Computed values

According to r2SCAN+D3(BJ), CH7Ga3O [P-1, #2] (-1.2% equibiaxial strain in (010)) (remark: doubtful) has a hole effective mass (harmonic mean over directions) of 1.049 m₀.
According to PET-OMAD-S (machine-learned potential), K2CdSnBr6 (potassium cadmium tin bromide) [R3, #146] has a Hill shear modulus of 7.21 GPa, a VRH Young's modulus of 19.67 GPa, a C11 of 37.16 GPa, a C12 of 21.94 GPa, a C13 of 19.52 GPa and a C33 of 25.33 GPa.
At the r2SCAN meta-GGA level, Ni7Ge (nickel germanide) [P-6m2, #187] (remark: doubtful; without LO-TO splitting) shows a highest-frequency Γ mode without LO–TO splitting of 299 cm⁻¹.
According to WC, L12 NbCo3 [Pm-3m] (-1.6% uniaxial strain along [001]) has a DOS within ~0.2 eV of EF of 0.983 states/eV per atom and a Fermi-surface average of vF of 2.626 10⁵ m/s.
According to WC, Ag7Ni2 intermetallic [Fmmm, #69] (remark: doubtful: it includes the strain energy of another functional's geometry) has a formation enthalpy of 0.17 eV per atom.
At the MVS level, AuCu2GeTe4 [I-42m, #121] shows a calculated electronic band gap of 0.00 eV.
At the SevenNet-l3i5 (machine-learned potential) level, Fe3Pt2Pd3 intermetallic [P-4m2, #115] shows an atomic volume of 14.1 Å^3/atom.
As measured, Co4N (Pm-3m) has an ordered moment of 1.75 μB (film, for Co, 17 K, polarised neutron reflectivity at 0.5 T). At the DFT (PBEsol) level, Co4N [Pm-3m] shows a DOS within ~0.2 eV of EF of 1.348 states/eV per atom, a DOS spin polarization near EF of -78.79 %, a maximum local spin moment of 1.899 μ_B, a MCA energy (positive for easy-axis anisotropy) of 0.000 meV/atom, a uniaxial magnetocrystalline anisotropy constant Ku (positive for easy axis) of 0.000 MJ/m³ and an orbital magnetic moment of the most magnetic element of 0.064 μ_B.
According to HSE06 hybrid DFT, Hf2VS2Se4 [P3m1, #156] (cell parameters taken from Hf2TaS2Se4) has a calculated electronic band gap of 0.00 eV.
At the PET-OMat-S (machine-learned potential) level, CdSn4Se5 (cadmium tin selenide) [I4/mmm, #139] shows a formation enthalpy of -0.44 eV per atom.
At the DFT (PBEsol) level, SrAu4Bi4 intermetallic [I4/m, #87] shows an atomic volume of 26.5 Å^3/atom.
At the SevenNet-l3i5 (machine-learned potential) level, MoRu2Al6 intermetallic [Fmmm, #69] (+1% equibiaxial strain in (001)) shows an atomic volume of 14.5 Å^3/atom.